At the PBEsol level, molybdenum monocarbide (001) (space group Immm, no. 71) shows an electron work function of 5.34 eV. In experiments on MoC (phase not stated), the work function is 3.8 eV. According to r²SCAN+rVV10, Ag₂Se₃Si (space group Cmc2₁, no. 36) has a volume per atom of 24.2 Å^3/atom. At the r2SCAN level, niobia (space group Pnma, no. 62) shows an enthalpy of formation of -2.80 eV atom⁻¹. When Nb2O5 (phase not stated) is measured, the formation enthalpy is -455.2 kcal/mol, or -2.82 eV/atom (298 K, combustion calorimetry). According to r²SCAN+rVV10, wulfenite (PbMoO4) (space group I41/a) has a density ρ of 6.92 g/cc, an energy relative to competing phases of -95 meV atom⁻¹ and an atomization energy per atom of 5.42 eV atom⁻¹. When it is measured, the density is 6.92 g/cm³ (wulfenite, 298 K). According to r²SCANh, FeGaIn₂O₆ (space group R3, no. 146) has a volume per atom of 11.2 Å^3/atom. According to r2SCAN, MgAl2SiC3 (space group Pmn21) has a density ρ of 3.08 g/cc, an energy relative to competing phases of 58 meV atom⁻¹ and an atomization energy per atom of 5.37 eV atom⁻¹. At the r²SCAN+rVV10 level, NaNbS6 (space group Cc) shows a volume per atom of 20.9 Å^3/atom. At the r2SCAN level, In₃₁Rb (201) (space group I4/mmm, no. 139) shows an electron work function of 3.68 eV. According to r2SCAN, the (0001) surface of Zn2P2Se6 (space group R-3) has an ionisation energy of 5.82 eV. According to PET-MAD corrected by r²SCAN, by classical dynamics, GeO₆Zr₂ (space group P2/c, no. 13) (element: O, temperature: 1200, vacancies: 2) has a log₁₀ of the oxygen self-diffusion coefficient (or its upper limit) from molecular dynamics with a DFT-corrected interatomic potential at 1200 K with 2% of O sites vacant of -7.35 cm²/s, a log O-ion conductivity (or upper bound) at 1200 K with 2% O vacancies of -1.27 log₁₀ of S/cm and an activation energy of oxygen self-diffusion with 2% vacancies on the oxygen sublattice from molecular dynamics with a DFT-corrected interatomic potential of 0.73 eV. According to HSE06 without dispersion (on r²SCAN+rVV10's structures), ordered TaTe₀.₂₅S₁.₇₅ (space group P3m1, no. 156) (scheme: MBD-FI, parts: layers) has an exfoliation energy (HSE06, no vdW correction) of -0.7 meV Å⁻². According to r2SCAN, Ga2BAs3 (space group P42/mnm) has an enthalpy of formation of -0.17 eV atom⁻¹. At the r²SCAN+rVV10 level, AlLiMg₂Te₄ (space group Pmn2₁, no. 31) (no spin) shows an enthalpy of formation of -0.92 eV atom⁻¹. According to r²SCAN+rVV10, the (110) surface of Ca4P2O (space group I4/mmm) has a surface energy per unit area of 0.92 J/m^2. At the r²SCANh level, Ca₁₅Ge₈O₃₂Si (space group P1, no. 1) shows a volume per atom of 14.3 Å^3/atom. According to r²SCAN+rVV10, Mg₂Sb₂Sr₂Te (space group R3̄m, no. 166) has a volume per atom of 32.0 Å^3/atom. According to r2SCAN, LiO₆TaTe (space group P3̄1c, no. 163) has a total magnetic moment per atom of 0.00 μB per atom. At the HSE06 level, IrO₄V (space group Cmcm, no. 63) shows a total magnetic moment per atom of 0.00 μB per atom. At the r2SCAN level, AlCuLa₂O₆ (space group R3̄, no. 148) shows a volume per atom of 11.3 Å^3/atom. According to r²SCAN+rVV10, the (0001) surface of Bi3Sc3Mo2Se13 (space group P312) has an ionisation energy of 6.55 eV. According to HSE06, AlCu₃Se₅Si (space group Cc, no. 9) has a volume per atom of 21.4 Å^3/atom. At the evGW0 from r²SCAN level, lanthanum orthoniobate (space group I4₁/amd, no. 141) shows a smallest direct gap from eigenvalue self-consistent GW0 of 6.94 eV. As measured, LaNbO4 (monoclinic fergusonite, C2/c) has a band gap of 4.35 eV (powder, UV-vis diffuse reflectance). At the r2SCAN level, Bi₂Li₈O₁₂PbZn (space group P2, no. 3) shows a shear modulus of elasticity of 50 GPa and an E of 127 GPa. According to r2SCAN, ordered Hg₀.₂₅Zn₀.₇₅Te (space group P4̄3m, no. 215) has a density ρ of 6.24 g/cc, an energy relative to competing phases of 11 meV atom⁻¹ and an atomization energy per atom of 2.21 eV atom⁻¹. At the r²SCAN+rVV10 level, Bi₁₆F₃₂O₇S (space group P1, no. 1) shows a total magnetic moment per atom of 0.00 μB per atom. According to r2SCAN, rutile germanium oxide has a bulk modulus B of 252 GPa. As measured, it has a bulk modulus of 265 GPa (rutile). According to RPBE, CuS₂Ta (0001) (space group P3̄m1, no. 164) (slab: large) has an OH adsorption energy (RPBE) of 1.68 eV. At the r²SCANh level, CuMg12BS14 (space group P1) shows a theoretical bandgap of 3.03 eV. According to r2SCAN, the (10-10) surface of AgGa15As15I (space group P3m1) has a surface energy per unit area of 0.44 J/m^2. According to r2SCAN, AlSi₂Y (011̄3) (space group P3̄m1, no. 164) has an electron work function of 4.15 eV. According to r²SCAN+rVV10, CdClCuS (001) (space group Pmmn, no. 59) (remark: the crystal distorts in a learned potential) has a depth of the valence band maximum below the vacuum level in semilocal DFT of 5.45 eV and an electron affinity (semilocal DFT) of 5.11 eV. At the r2SCAN level, the (112̄0) face of gruzdevite (Cu₆Hg₃S₁₂Sb₄) shows a surface energy per unit area of 0.36 J/m^2.